Computed values

* orthorhombic Bi$_2$I$_4$O$_{13}$ (P2$_1$2$_1$2$_1$): r²SCAN, corrected for spin-orbit coupling calculated minimum vertical gap between the valence and conduction bands 3.26 eV
* rocksalt AgCl: optB86b-vdW second-order elastic constant C$_{33}$ 72.8 GPa, second-order elastic constant C$_{44}$ 4.5 GPa, second-order elastic constant C$_{66}$ 4.5 GPa; vs measured: C44 6.25 GPa (single crystal, 293 K, ultrasonic)
* wurtzite CdS: B3LYP maximum phonon frequency at Γ with the non-analytical term correction 287 1/cm; vs measured: zone-centre LO phonon 305 cm⁻¹ (bulk value, Raman)
* sillenite-type Bi$_{12}$GeO$_{20}$, with r2SCAN cell and atomic positions: r²SCAN with independent particles and HSE06's gap, at 589 nm refractive index 2.42, birefringence 0.000; vs measured: refractive index 2.55 (body-centred cubic, at 510 nm, 298 K)
* defect chalcopyrite HgGa$_2$Se$_4$: revPBE+D3 average volume per atom 25 Å³ per atom
* monoclinic Hg$_2$SO$_4$ (P2/c): vdW-DF2 average volume per atom 19 Å³ per atom; vs measured: volume 16.61 Å³/atom (diffraction)
* spinel CdCr2Se4 (Fd-3m): LAK lattice parameter a 10.977 Å; vs measured: a = 10.721 Å (spinel)
* dwornikite (NiSO$_4$·H$_2$O): rev-vdW-DF2 μ$_{spin}$(Ni) 1.58 μ_B
* marcasite FeTe2 (Pnnm): PBE0 average volume per atom 21 Å³ per atom; vs measured: volume 21.44 Å³/atom (diffraction)
* MnSiO$_3$ clinopyroxene: r²SCANh orientation-averaged shear modulus G 48.5 GPa, Young's modulus of a randomly oriented polycrystal 121 GPa, Poisson coefficient ν in the isotropic approximation 0.248, second-order elastic constant C$_{11}$ 202 GPa, second-order elastic constant C$_{12}$ 85.8 GPa, second-order elastic constant C$_{13}$ 71.2 GPa
* Tl2Cu2SnS4 (Ibam): rVV10 formation energy -0.3 eV atom⁻¹
* orthorhombic CsLu$_7$Se$_{11}$ (Cmce): revPBE average volume per atom 30 Å³ per atom; vs measured: volume 28.19 Å³/atom (293 K, diffraction)